First-principles data

Crystal; Space group; System; Method; Calculated VBM–CBM gap [eV]; experiment
BeSe; P4/nmm; -; rev-vdW-DF2; 2.60; BeSe (F-43m): band gap 4.2 eV
WNb₂AlC₂ (tungsten niobium aluminum carbide); P3m1; -; HSEsol; 0.00; -
S; Cmcm; at p = 4 GPa; HSE06+D3; 1.51; S (native sulfur, Fddd) at ambient pressure: band gap 2.6 eV (approximate)
Hf₂C (hafnium carbide); P4₂/mnm; -; AM05+SOC; 0.00; -
Cd₃Hg₂S₄Se; R3m; -; optB86b-vdW; 0.00; -
HfWTi₂C₄ (hafnium tungsten titanium carbide); R3m; -; HSE06 hybrid DFT; 0.00; -
Ca₂ZnNi₂ intermetallic; Immm; -; HSE06 hybrid DFT; 0.00; -
LiMgHgSb (lithium magnesium mercury antimonide); F4̄3m; -; HSE06 hybrid DFT; 0.39; -
NbGaBr6; R-3; -; HSE06 hybrid DFT; 1.21; -
NiAgTe (nickel silver telluride); P4/nmm; at the lattice parameters of NiCuTe; HISS; 0.00; -
TiSi2-type TiGe₂; -; +1% (001) biaxial strain, out-of-plane dimension fixed; HSE03; 0.00; unstrained TiGe2 (Fddd): band gap 0 eV (metallic, no gap)
Pb3MgSnTe5; R3m; -; GGA-PBEsol; 0.43; -
beta-PtO2; Pnnm; -; MVS; 1.22; PtO2 (P-3m1): band gap 1.8 eV (nanostructure, quoted from Jin et al.)
Li5Pt; P4/mmm; -; HSE06 hybrid DFT; 0.00; -
Zn₃CdSe₂Te₂; Cm; -; DD-r2SCANH; 1.82; -
Sc₄SeTe₅; R3̄m; -; HSE06 hybrid DFT; 0.84; -